SevenNet-l3i5 (machine-learned potential) run on Ga2Hf4GeC [P-3m1] finished: average volume per atom = 18.0 Å3/atom
r²SCAN run on antipolar orthorhombic zirconium oxide, -0.8% biaxial strain in the (001) plane finished: average volume per atom = 11.2 Å3/atom [measured: unstrained ZrO2 (P21/c): volume 11.73 Å³/atom (298 K, diffraction)]
rVV10 run on ordered Zr0.2Ti0.8S2 [P-3m1] finished: average volume per atom = 20.3 Å3/atom
BEEF-vdW run on Ni4Ta [R-3m] finished: average volume per atom = 12.9 Å3/atom
GGA-PBEsol run on SnCe [Pm-3m] finished: average volume per atom = 27.3 Å3/atom
SevenNet-0 (machine-learned potential) run on ScLuCs2Te4 [R-3m] finished: average volume per atom = 38.0 Å3/atom
GFN1-xTB (tight binding) run on Ga5NPAs3 [Cm], at 6 GPa finished: average volume per atom = 19.4 Å3/atom
GGA-PBEsol run on AuNaCaGeS4 [C2], -1.5% biaxial strain in the (010) plane finished: average volume per atom = 22.4 Å3/atom
r2SCAN+D4 run on C9H3Cl2NO2S [C2/c], at 4.5 GPa finished: average volume per atom = 10.7 Å3/atom [measured: C9H3Cl2NO2S (C2/c) at ambient pressure: volume 13.11 Å³/atom (120 K, diffraction)]
EAM (force field) run on CoPd5 [P-6m2], +1.6% biaxial strain in the (0001) plane finished: average volume per atom = 14.5 Å3/atom
r²SCAN run on GdAuOSe [P4/nmm] finished: average volume per atom = 18.6 Å3/atom
r2SCAN-L run on Mg6WO8 [Fm-3m] finished: average volume per atom = 10.1 Å3/atom